Simulation summary

## Sn$_2$GePb (I$\bar{4}$2d)
SevenNet-0 (machine-learned potential) results
cell volume per atom: 35.6 Å3/atom

## Ni$_3$N (P6$_3$22), (10$\bar{1}$0) in-plane biaxial strain of +1%
r²SCAN results
cell volume per atom: 9.7 Å3/atom

## Ba4Bi2S (I4/mmm), at 4.5 GPa
r²SCAN results
cell volume per atom: 39.9 Å3/atom

## VPd3 (P63/mmc)
LDA results
cell volume per atom: 13.7 Å3/atom
experimental value: VPd3 (I4/mmm): volume 14.34 Å³/atom (diffraction)

## In$_3$PAs$_2$ (Cm)
PBEsol results
cell volume per atom: 27.3 Å3/atom

## Si$_5$C$_3$Ge$_2$ (P3m1)
PBEsol results
cell volume per atom: 13.6 Å3/atom

## Co$_4$Ga$_3$Sn (P4/mmm), +0.75% strain applied along the [100] axis
r²SCAN results
cell volume per atom: 12.4 Å3/atom

## Cs$_2$Na$_2$HgSb$_2$ (R$\bar{3}$m)
r²SCAN results
cell volume per atom: 45.1 Å3/atom

## Cs$_2$AlH$_5$ (P4/mmm)
mBEEF results
cell volume per atom: 21.2 Å3/atom

## TlKIn2O2 (Cm), at 2 GPa
PBEsol results
cell volume per atom: 20.3 Å3/atom

## Hf$_3$Zr$_3$PtSb$_2$ (P$\bar{6}$2m)
PBEsol results
cell volume per atom: 21.0 Å3/atom

## Ba$_6$Cr$_3$O$_{14}$ (P3)
r²SCAN results
cell volume per atom: 17.1 Å3/atom

## Li$_2$MgI$_4$ (Cmmm)
HSE06 results
cell volume per atom: 30.8 Å3/atom

## Rb$_2$SiSb$_2$ (Ibam), (010) in-plane biaxial strain of +1%
r²SCAN results
cell volume per atom: 40.2 Å3/atom

## GaAl$_4$N$_2$P$_3$ (I$\bar{4}$m2), +0.5% strain applied along the [001] axis
PBEsol results
cell volume per atom: 15.7 Å3/atom

## NbWMo4 (Cmmm)
SevenNet-0 (machine-learned potential) results
cell volume per atom: 16.4 Å3/atom

## Ba$_3$SrNb$_2$O$_9$ (P$\bar{3}$m1)
MACE-MPA-0 (machine-learned potential) results
cell volume per atom: 16.4 Å3/atom
experimental value: Ba3SrNb2O9 (P63/mmc): volume 16.33 Å³/atom (diffraction)

## Ti$_3$Co$_2$Ni (C2/c), -0.75% strain applied along the [001] axis
MACE-MPA-0 (machine-learned potential) results
cell volume per atom: 13.5 Å3/atom

## TiWS$_3$Se (P3m1)
rVV10 results
cell volume per atom: 19.8 Å3/atom

## AlAg$_3$ (Pm$\bar{3}$m)
PET-OMat-S (machine-learned potential) results
cell volume per atom: 17.1 Å3/atom

## FeCo$_4$Cu$_3$ (Pmmm), (100) in-plane biaxial strain of +2%
PBEsol results
cell volume per atom: 11.0 Å3/atom

## IF$_5$ (Cmc2$_1$), at 2 GPa
PET-OMAD-S+D3(BJ) (machine-learned potential) results
cell volume per atom: 14.7 Å3/atom
experimental value: IF5 (C2/c) at ambient pressure: volume 15.91 Å³/atom (diffraction)

## GeSi$_5$ (P$\bar{3}$m1), +1% strain applied along the [0001] axis
CHGNet 0.3.0 (machine-learned potential) results
cell volume per atom: 21.0 Å3/atom

## CoAuAgIn (I$\bar{4}$m2), at 6 GPa
PET-OMat-S (machine-learned potential) results
cell volume per atom: 16.1 Å3/atom